DFT results

Formula & Symmetry & System & Theory & Remark & Result & observed \\
\hline
K$_{2}$NaSbO$_{4}$ & I$\bar{4}$, no. 82 & - & HSE06+BSE & - & binding energy of the first direct exciton 1.658 eV; lowest optically allowed excitonic transition energy 3.428 eV; BSE refractive index at 589 nm 1.828 & - \\
Ni$_{6}$AgSb & P$\bar{6}$m2, no. 187 & with the lattice vectors of Ni$_{6}$InSb & r2SCAN & - & lowest optical phonon frequency at Γ (imaginary shown as negative) 87.98 cm-1 & - \\
La2AsTe & P4/mmm & - & PBEsol & - & elastic-constant Debye temperature T$_{D}$ 249.4 K & - \\
Co$_{2}$Si & Fm$\bar{3}$m, no. 225 & -2% (001) biaxial strain & r2SCAN & - & DOS within ~0.2 eV of E$_{F}$ 1.180 states/eV per atom; average Fermi velocity 3.255 10⁵ m/s; DOS spin polarization near E$_{F}$ -57.20 %; highest spin moment of any atom 0.493 μ_B; ΔE vs. the undeformed cell 8.015 meV per atom; direction-averaged in-plane stress σ$_{ip}$ (positive for tension) -5.663 GPa & - \\
La$_{2}$PdCu & Fm$\bar{3}$m, no. 225 & - & BEEF-vdW & - & volume per atom 25.4 Å3/atom & - \\
AgPt$_{3}$ & Pmmm, no. 47 & - & PBEsol & - & volume per atom 15.3 Å3/atom & AgPt3 (Pm-3m): volume = 14.83 Å³/atom (diffraction) \\
CaAg$_{5}$Si & P4/mmm, no. 123 & with the lattice vectors of CaPd$_{5}$Si & HSE06 & - & calculated electronic band gap 0.00 eV & - \\
AgSnSb & F-43m & +2.25% uniaxial strain along [001] & HSE06 & - & volume per atom 26.4 Å3/atom & - \\
K$_{4}$STe & R$\bar{3}$m, no. 166 & - & PET-OMat-S (machine-learned potential) & - & bulk modulus 15 GPa & - \\
CaBi & P6$_{3}$/mmc, no. 194 & +0.8% (0001) biaxial strain & PET-OMat-S (machine-learned potential) & without LO-TO splitting & ω$_{max}$(Γ) 178 cm-1 & - \\
CaMg6La & P-6m2 & - & PET-OMat-S (machine-learned potential) & - & second-order elastic constant C$_{44}$ 15.05 GPa; Voigt-Reuss-Hill Poisson ratio ν$_{VRH}$ 0.305 & - \\
Cs$_{2}$MoBr$_{5}$ & P4/mmm, no. 123 & - & vdW-DF2 & not the ground state & highest spin moment of any atom 2.455 μ_B & - \\
Ru$_{3}$Al$_{5}$ & Amm2, no. 38 & - & r2SCAN+SOC & - & DOS within ~0.2 eV of E$_{F}$ 0.674 states/eV per atom & - \\
AgInCl4 & I-4 & on the lattice of NaInCl4 & G0W0+BSE & - & binding energy of the first direct exciton 1.127 eV; lowest optically allowed excitonic transition energy 3.988 eV; BSE refractive index at 589 nm 1.696 & - \\
AgTl$_{2}$AsTe$_{2}$ & I$\bar{4}$m2, no. 119 & - & mBEEF & - & DOS within ~0.2 eV of E$_{F}$ 0.108 states/eV per atom & - \\
SrCa5O6 & C2/m & - & r2SCAN & - & directional harmonic mean hole mass ⟨1/m$_{h}$*⟩⁻¹ 0.887 m_0 & - \\